ordered W$_{0.5}$Mo$_{0.5}$S$_{2}$ (P-6m2), biaxially strained by -3% in the (0001) plane / PBE+D3(BJ) / hole conductivity effective mass (directional harmonic mean): 0.838 m_e / total energy per atom referenced to zero strain: 30.99 meV per atom / mean in-plane stress σ$_{∥}$ (positive = tensile): -9.858 GPa
ordered Si$_{0.5}$Sn$_{0.5}$ (P6$_{3}$mc) / PBEsol (remark: doubtful: the gap is so narrow that the bands may be crossed or inverted) / theoretical electronic band gap: 0.13 eV
ordered Ge$_{0.25}$Si$_{0.75}$O$_{2}$ (C2) / PBE (remark: doubtful: it includes the strain energy of another functional's geometry) / E$_{form}$: -2.40 eV per atom
MgVPCl (P4/mmm), constrained to the MgVPBr lattice / PBE / mean distance to the closest neighbouring atom: 2.630 Å / mean Cl-site bond distance (CN = 6): 2.676 Å
orthorhombic CaCl$_{2}$ (Pnnm) / PBE / theoretical electronic band gap: 5.36 eV [experiment: band gap 10.5 eV (single crystal, XPS and quantum yield)]
ordered W$_{0.25}$Mo$_{0.75}$N (P-6m2) / PET-MAD-S 1.6 (machine-learned potential) / energy relative to the ordered Fmm2 structure: -3.013 meV per atom
Al$_{3}$As$_{2}$Sb (I-4m2) / HSEsol / theoretical minimum direct energy gap: 1.811 eV
WO$_{3}$ (P-42$_{1}$m), biaxially strained by -1% in the (001) plane / PET-OMat-S (machine-learned potential) (remark: doubtful) / mean atomic volume: 14.2 Å^3/atom [experiment: unstrained WO3 (P21/c): volume 13.24 Å³/atom (diffraction)]
CuNi$_{3}$Zn$_{4}$ (I4/mmm) / LAK / theoretical electronic band gap: 0.00 eV
BaMgFeH$_{6}$ (F-43m) / PBEsol / mean atomic volume: 10.5 Å^3/atom
MgSiN$_{2}$ (P3m1) / PBEsol / bulk modulus K: 159 GPa [experiment: MgSiN2 (Pna21): bulk modulus 184 GPa (powder)]
Ba$_{3}$HfSn$_{2}$O$_{9}$ (P4/mmm) / HSE06@PBE / theoretical electronic band gap: 3.14 eV
trigonal Te (P3$_{2}$21) / SevenNet-0 (machine-learned potential) (remark: doubtful: it relaxed to a cell whose proportions differ from the given one's by over 8%) / mean atomic volume: 32.7 Å^3/atom [experiment: volume 33.99 Å³/atom (diffraction)]
MnCo2Ni (Pmma) / PBE / mean atomic volume: 11.0 Å^3/atom
TeSe (C2) / PBEsol / shortest distance between tellurium and a neighbouring atom: 2.660 Å
Ag$_{3}$PO$_{4}$ (C2/c) / PBE / unit-cell parameter a: 10.26 Å / lattice constant b: 4.999 Å / length of lattice vector c: 10.08 Å / mass density: 6.009 g/cc / mean distance to the closest neighbouring atom: 1.827 Å / β (conventional cell): 116.5 ° [experiment: Ag3PO4 (P-43n): density 6.37 g/cm³]
TaTiC$_{2}$ (R-3m) / LAK / mean atomic volume: 10.9 Å^3/atom
CuCr$_{2}$O$_{3}$ (C2/m) / HSE06 / maximum site-projected spin moment: 3.617 Bohr magnetons
Cu$_{2}$WS$_{2}$Se$_{2}$, 2D sheet, biaxially strained in plane by +0.8% / HSEsol (remark: doubtful: the step to a band edge, which was taken from another method's bands, may not hold here) / theoretical electronic band gap: 2.20 eV
YIn$_{2}$AlN$_{4}$ (Pm) / GW (G0W0 from PBEsol) / theoretical minimum direct energy gap: 1.671 eV
Zr$_{3}$GeO$_{8}$ (I-42m), biaxially strained by +1.6% in the (001) plane / PET-OMat-S (machine-learned potential) / total energy per atom referenced to zero strain: 7.924 meV per atom / mean in-plane stress σ$_{∥}$ (positive = tensile): 6.950 GPa
ZrTaTi$_{2}$Si$_{4}$ (Pmmm), biaxially strained by -1.2% in the (100) plane / PET-OMAD-S (machine-learned potential) / total energy per atom referenced to zero strain: 2.242 meV per atom / mean in-plane stress σ$_{∥}$ (positive = tensile): -1.969 GPa
CaMgH4 (P21/m) / SCAN / theoretical electronic band gap: 2.80 eV
Sn$_{2}$CSe$_{6}$ (C222) / PBEsol / unit-cell parameter a: 6.361 Å / lattice constant b: 12.88 Å / length of lattice vector c: 7.212 Å / mass density: 4.065 g/cc / mean distance to the closest neighbouring atom: 2.245 Å / minimum first-shell coordination distance d$_{min}$ of Se: 1.991 Å
SnBiInTe$_{4}$, 2D sheet, biaxially strained in plane by -0.75% / LDA (remark: doubtful) / E$_{vac}$ − E$_{CBM}$: 4.69 eV
Rb$_{2}$MnSe$_{2}$ (Ibam), biaxially strained by +2.4% in the (100) plane, cell otherwise fixed / AM05 / maximum site-projected spin moment: 4.421 Bohr magnetons
scheelite-type AgTcO$_{4}$ (I4$_{1}$/a) / LDA / E$_{form}$: -1.48 eV per atom
RbBe$_{2}$BO$_{3}$F$_{2}$ (R32), -1% [0001] uniaxial strain / HSE06@PBE / theoretical minimum direct energy gap: 7.972 eV [experiment: unstrained RbBe2BO3F2 (R32): optical gap 8.18 eV (UV absorption edge)]
H$_{2}$TeO$_{3}$ (P1), at p = 5 GPa / AM05 / hole conductivity effective mass (directional harmonic mean): 1.821 m_e
Ni8Ge5Si3 (Pm) / PBEsol (remark: doubtful: it includes the strain energy of another functional's geometry) / E$_{form}$: -0.44 eV per atom
Mn$_{2}$FeCo (Pmm2), +1% [001] uniaxial strain / PBE (remark: doubtful) / D(E) averaged from about 0.2 eV below to about 0.2 eV above E$_{F}$: 1.167 states/eV per atom / average v$_{F}$: 2.690 10⁵ m/s / total energy per atom referenced to zero strain: 1.411 meV per atom / uniaxial normal stress (compression negative): 4.140 GPa
NaCl-type SrO / rigid-ion Morse (force field) / mean atomic volume: 17.0 Å^3/atom [experiment: volume 17.01 Å³/atom (diffraction)]